Calculations on Te2Se (C2, No. 5) with HSE06 yield a calculated minimum direct band gap of 0.94 eV.
With Boltzmann equation in PET-MAD, on a structure that the potential relaxed and DFT didn't, we obtain for LuY3Al2O9 (P2_1/c, No. 14) (temperature: 300) an off-diagonal share of the lattice thermal conductivity at 300 K in an MLIP-based BTE calculation of 28.68 %, a Γ_4ph/Γ_total of heat-carrying modes (300 K, BTE, ML potential) of 4.8 %, a phonon MFP at 50% of cumulative κL at 300 K from the Boltzmann transport equation with an MLIP of 31.8 nm, a κL along a at 300 K (MLIP, BTE) of 2.71 W/mK, a MLIP-BTE κl ∥ b at 300 K of 1.91 W/mK and a lattice thermal conductivity κL in the c direction at 300 K from the phonon BTE with a machine learning interatomic potential of 2.07 W/mK.
As measured, YTiO3 (Pnma) has a volume of 11.47 Å³/atom (127 K, diffraction). Calculations on YTiO3 (P1, No. 1) with r²SCAN+U yield a volume of 13.0 Å^3/atom.
Calculations on Pb4La4Ti7O24 (I4/mmm, No. 139) with r²SCANh, of the electrons alone, at long wavelengths yield a birefringence of 0.061 and an optical refractive index of 2.304.
Calculations on BeSiO3 (Cc) with r²SCAN yield a shear modulus of elasticity of 75 GPa and a Young's modulus of elasticity of 180 GPa.
Measurements on MoTe2 (P63/mmc) find a refractive index of 4.84 (2H, at 1550 nm, in the basal plane, spectroscopic ellipsometry) and a size of the birefringence of 1.54 (roughly, negative, for light of 1,550 nm, by spectroscopic ellipsometry, on exfoliated multilayer flakes). With HSE06 with independent particles, at long wavelengths, we obtain for MoTe2 (P63/mmc) (wavelength: 1550) a static refractive index (HSE06, independent-particle approximation) of 3.95 and a Δn(ω→0) (IPA on HSE06 bands) of 0.460.
Calculations on CsSiAsTe (P-43m) with r²SCAN yield a ΔHf of -0.54 eV per atom.
With HSE06+D3, we obtain for dinitrogen trioxide (N2O3) (P2_12_12_1, No. 19) a magnetic moment of 0.00 μB per atom.
Calculations on CaHf4TiCo4NiSb6 (P3m1, No. 156) with r²SCAN yield a ΔHf of -0.73 eV per atom.
Calculations on Ca2CuTeO6 (P21/c) with r²SCAN+U yield a magnetic moment of 0.00 μB per atom.
Calculations on Mg5InAs (P4/mmm, No. 123) with r²SCAN+rVV10 yield a magnetic moment of 0.00 μB per atom.
With r²SCAN, at 300 K with vibrations, we obtain for Eu3Ag2In9 (Immm, No. 71) an equilibrium volume at 300 K (r2SCAN + phonons) of 26.01 Å^3/atom.